Computed values

1. Pb2SSe in Fmmm: LDA+SOC (remark: doubtful: the gap is so narrow that the bands may be crossed or inverted) computed direct band gap 0.062 eV [lab value: PbS0.5Se0.5 (alloy, Fm-3m): band gap = 0.33 eV (300 K)]
2. GaAl4AsSb4 in Imm2, (100) face, 4.3 Å slab: r²SCAN electron affinity (EA) 3.66 eV
3. CdSn4Se5 in I4/m, (100) face, 9.3 Å slab: HSE (remark: doubtful: the cells may differ in a second way, such as a distortion that only some of them made, so their differences needn't come from the stated change) computed bandgap 1.22 eV
4. YSc6InN8 in R3m, neutral N vacancy (site 1 of 8), 48-atom simulation cell, with respect to the elemental phases: MACE-MPA-0 (machine-learned potential) energy of formation 3.32 eV
5. Sr5Si2As in Fmmm, Sb substituting for As, 1 in 4: HSE near-Fermi-level density of states (DOS, window half-width ≈ 0.4 eV) 0.251 states/eV per atom
6. Ba3Ti2SnO9 in Cmm2, neutral Sn-on-Ti antisite defect, 30-atom simulation cell, with respect to the elemental phases: r2SCAN+D3(BJ)-ATM energy of formation 4.75 eV
7. TlCoB2O6 in R-3, Rh atom occupying a Co lattice site, substitution level 1/4: GGA-PBEsol substitutional energy 0.62 eV
8. GeSi3C3Sn in Pm, neutral Sn-on-Ge antisite defect, 32-atom simulation cell, with respect to the elemental phases: GGA-PBEsol energy of formation 1.65 eV
9. FrSnAs in P63mc, (10-10) face, 7.3 Å slab: r²SCAN ⟨dNN⟩ 3.005 Å, z_max − z_min of the slab's atomic positions 6.482 Å, closest atom–atom distance 2.711 Å
10. Ga12Sn3Sb6TeS2 in Fmm2: HSE computed bandgap 0.16 eV
11. Ba4N2ClI in C2/m: HSE average volume per atom 29.6 Å^3/atom
12. InAl2NP2 in I-4m2, (100) face, 5.6 Å slab: HISS computed direct band gap 1.184 eV
13. HfTiGe in P31m, Mo atom occupying a Hf lattice site, substitution level 1/9: r²SCAN substitutional energy 1.19 eV
14. Fe2Co5PtNi4 in P-1: EAM (force field) K0 175 GPa
15. GaAl3B2As6 in P3m1, C atom occupying an As lattice site (site 6 of 6), substitution level 1/18: HSE computed width of the largest electronic gap close to EF 1.017 eV, computed highest occupied to lowest unoccupied eigenvalue gap 0.000 eV
16. Co2Ni2GeSi3 in Fmm2, (110) surface, 4.4 Å film: HISS (remark: doubtful) WF 4.77 eV
17. La5Ag2In in I4/mcm, neutral Ag-on-La antisite defect (14-fold site), 32-site supercell: r2SCAN+D4 near-Fermi-level density of states (DOS, window half-width ≈ 0.4 eV) 1.140 states/eV per atom
18. pyrite-type PdN2, O atom occupying a N lattice site, substitution level 1/32: HSE (remark: doubtful: it includes the strain energy of another functional's geometry) substitutional energy -0.34 eV
19. Cd6Hg2PS7 in Imm2, widely separated impurity pair: r²SCAN lattice parameter a 8.274 Å, unit-cell parameter b 8.174 Å, cell parameter along the c axis 24.11 Å, d_min(P–P) 7.197 Å
20. Y2Pd6PS7 in R3, widely separated impurity pair: HSE near-Fermi-level density of states (DOS, window half-width ≈ 0.4 eV) 0.208 states/eV per atom
21. Cd4Zn4S3Se5 in P3m1: HSE computed width of the largest electronic gap close to EF 1.797 eV, computed highest occupied to lowest unoccupied eigenvalue gap 1.797 eV
22. Zr3Nb4N7 in Cm, neutral N vacancy (site 7 of 7), 42-site supercell: r²SCAN near-Fermi-level density of states (DOS, window half-width ≈ 0.4 eV) 0.306 states/eV per atom
23. Ba2PtSi in Amm2, (010) face, 10.1 Å slab: HSE WF 2.61 eV
24. Ta3Sn in Pm-3n, Ni substituting for Ta, 1 in 24: HSE near-Fermi-level density of states (DOS, window half-width ≈ 0.4 eV) 0.633 states/eV per atom